With CAM-B3LYP, we obtain for Ag2ScBO4 (space group I-4, No. 82) (+3.6% shear strain between [100] and [001]) a computed energy gap of 5.54 eV. Calculations on AgNi2AlO4 (space group I-42m, No. 121) (-1.2% biaxial strain in the (110) plane) with DFT (PBEsol) (remark: doubtful: the cells may differ in a second way, such as a distortion that only some of them made, so their differences needn't come from the stated change; without LO-TO splitting) yield a top zone-centre optical mode of 716 cm-1. With HSE06 hybrid DFT, we obtain for Sn4SiGe3 (space group Cm) a V/N of 28.3 A^3/atom. With r2SCAN+SOC, we obtain for Ca2La2Ru (space group P4/mmm, No. 123) a computed energy gap of 0.00 eV. Calculations on zinc-blende GaSb (space group F-43m) with PET-OMat-S (machine-learned potential) yield an average lattice thermal conductivity at room temperature of 24.62 W m⁻¹ K⁻¹ and a Tr(κ_L)/3 at room temperature with zero isotopic mass variance of 25.16 W m⁻¹ K⁻¹. Experiment gives GaSb (F-43m) a thermal conductivity of 40 W/(m K) (300 K). Calculations on AlSe (space group R-3m, No. 166) with r2SCAN+D3(BJ) yield a V/N of 24.9 A^3/atom. With r2SCAN meta-GGA, we obtain for Co2NiCu3Sn6 (space group R-3, No. 148) a mean density of states in a window of roughly ±0.4 eV centred on E_F of 0.529 states/eV per atom. With DFT (PBEsol), we obtain for Sr3CuAg2As3 (space group R32) a ΔE_f of -0.77 eV atom⁻¹. With PET-OMat-S (machine-learned potential), we obtain for Pb3Hg5S6Se2 (space group P3m1, No. 156) a V/N of 31.0 A^3/atom. With HSE06 hybrid DFT, we obtain for Pb2AlNbO6 (space group I4/m, No. 87) a C44 of 117.5 GPa, a VRH Poisson's ratio of 0.278, a longitudinal sound speed in the polycrystalline material of 6.061 km s⁻¹, an isotropic aggregate V_S of 3.360 km s⁻¹ and a Debye temperature Θ_D from the average sound velocity of 486.8 K. Calculations on NbVMn2 (space group Fm-3m) with r2SCAN meta-GGA (remark: doubtful: a missing or small moment may come from starting with too little spin, or none) yield a mass density of 8.138 g/cm3, an average distance from each atom to its closest neighbor of 2.562 Å, an a-axis lattice constant of 5.916 Å and a mean distance d_avg of the 8 nearest atoms from the Mn site of 2.562 Å. With M05-2X, we obtain for BaMnZnF6 (space group P312, No. 149) a computed energy gap of 8.84 eV.